1. monoclinic wolframite scandium niobate: HSE06 theoretical smallest direct band-gap energy E_g,dir 5.17 eV; vs experiment: band gap = 4.8 eV (monoclinic wolframite-type, powder, UV-vis diffuse reflectance)
2. LuIn7P8S32 in I-4: r2SCAN+rVV10 lowest zone-centre optical mode frequency -29 cm-1, ω_max(Γ) with LO–TO splitting 586 cm-1
3. TlPdZrLi in F-43m: r2SCAN+rVV10 lowest zone-centre optical mode frequency 136 cm-1, ω_max(Γ) with LO–TO splitting 372 cm-1
4. SnCl₃ in C2: HSE06 with spin-orbit coupling bandgap calculated using HSE06 with SOC 2.80 eV, VB-edge spin splitting Δ_v from HSE06 21 meV, CBM spin splitting (HSE06) 11 meV, valley splitting at the valence band maximum (HSE06) 21 meV, difference between the minimum direct gap and the fundamental gap (HSE06+SOC) 0.15 eV
5. Ga₇Zn₂Pd₄Li₅ in P-3m1: PBEsol, at 300 K with vibrations PBEsol volume at 300 K including vibrational effects 14.19 A^3/atom
6. Ba₃Si₄ in Immm: r2SCAN+rVV10 atomic volume 28.1 A^3/atom
7. Al₂Be₂S₅ in P1: r2SCAN volumetric mass density 2.35 g/cm³, E_compound − E_competing phases 30 meV per atom, crystal binding energy relative to isolated atoms 4.50 eV/atom
8. LaOS in Cmce: HSE06 theoretical band gap E_g 2.50 eV; vs experiment: optical gap = 2.56 eV (the onset of absorption within the sulphur pairs, at an unstated temperature, by diffuse reflectance, on a powder)
9. Na2CeO3 in C2/m: the Bethe-Salpeter equation (on r2SCAN's bands) E_b^BSE (lowest singlet exciton) 1.466 eV, first bright exciton energy above S_1 474 meV, total oscillator strength density of the lowest-lying bright exciton 0.17 per nm³, oscillator strength of the first bright exciton along its strongest polarization direction 0.5 per nm³, E(S_1) − E(T_1) 251.4 meV
10. NbS₂ICl in P-1, gap: HSE06, wavelength: 1550, thickness: 500: r2SCAN with independent particles and HSE06's gap, at 1550 nm refractive index at 1550 nm (for photon energies below the direct gap) 2.54, birefringence at 1550 nm (if below the direct band gap) 0.252
11. antimony sulfochloride in P2₁/m: an independent-particle absorption spectrum (r2SCAN+D4, shifted to HSE06's gap) IPA optical dielectric constant 5.77, independent-particle birefringence Δn in the long-wavelength limit 0.229, long-wavelength refractive index (IPA) 2.40, theoretical blueshift of the optical absorption onset from the electronic band gap 0.23 eV
12. Cs2NaScH6 in Fm-3m: r2SCAN+rVV10 atomic volume 17.8 A^3/atom
13. VTaCdO₆ in Cm: r2SCAN, of the electrons alone, at long wavelengths double refraction 0.230, index of refraction (n) 2.208
14. MoBi₆O₁₂ in R-3, temperature: 300: r2SCAN lattice thermal conductivity along the most conductive direction at 300 K (BTE, r2SCAN) 1.54 W/m-K, 300 K lattice thermal conductivity (LTC) in the lowest-κ direction from r2SCAN Boltzmann transport calculations 1.07 W/m-K, κ_ph anisotropy ratio (max/min, 300 K, r2SCAN-BTE) 1.44, direction-averaged phonon thermal conductivity of the isotopically pure crystal at 300 K from the Boltzmann transport equation with r2SCAN 1.23 W/m-K, r2SCAN average phonon linewidth-to-frequency ratio at 300 K 7.9 %, proportion of the phonon thermal conductivity due to interband tunnelling at 300 K in r2SCAN 45 %
15. YPd2Al in Fm-3m: PBEsol heat of formation -0.85 eV/atom
16. barium borate in C2: HSE06 theoretical band gap E_g 6.48 eV; vs experiment: BaB2O4 (β, R3c): band gap = 6.2 eV